Simulation summary

| Formula | Symmetry | Method | Result | experiment |
|---|---|---|---|---|
| Mg2Ti3B2O4 | R-3m | HSE06 | computed electronic band gap 0.00 eV | - |
| α-lithium metaborate | - | r2SCAN | atomic volume 9.2 Å3/atom | volume 9.26 Å³/atom (diffraction) |